crystal & symmetry & functional & result & measured \\
\hline
PrB6 & Pm-3m & vdW-DF2 & lattice constant a 4.180 Å & a = 4.13 Å (cubic, X-ray diffraction) \\
antimony selenoiodide & Pnma, no. 62 & r2SCAN+D3 & lattice constant a 8.859 Å; lattice constant b 4.140 Å; lattice constant c 10.525 Å & a = 8.708, b = 4.131, c = 10.422 Å (on the paper's own axes) \\
NiPr & Cmcm, no. 63 & OFR2 & lattice constant a 3.833 Å; lattice constant b 10.601 Å; lattice constant c 4.255 Å & a = 3.831, b = 10.543, c = 4.369 Å (diffraction, on the paper's own axes) \\
orthorhombic calcium chloride & Pnnm, no. 58 & revTPSS & lattice constant a 6.339 Å; lattice constant b 6.485 Å; lattice constant c 4.191 Å & a = 6.261, b = 6.429, c = 4.167 Å (298 K, X-ray powder diffraction, on the paper's own axes) \\
CeRh$_3$ & Pm-3m, no. 221 & r2SCAN-L & lattice constant a 4.065 Å & a = 4.023 Å (Cu3Au type) \\
beta-sodium disulfide & - & r2SCANh & lattice constant a 4.454 Å; lattice constant c 10.217 Å & a = 4.494, c = 10.228 Å (β, Li2O2 type, X-ray diffraction) \\
potassium telluride & Fm-3m, no. 225 & GGA-PBE & lattice constant a 8.232 Å & a = 8.15 Å (fluorite, X-ray diffraction) \\
Sn$_3$Y$_5$ & P6$_3$/mcm, no. 193 & r2SCAN+D3 & lattice constant a 8.918 Å; lattice constant c 6.547 Å & a = 8.902, c = 6.536 Å (precipitate in Ti alloy) \\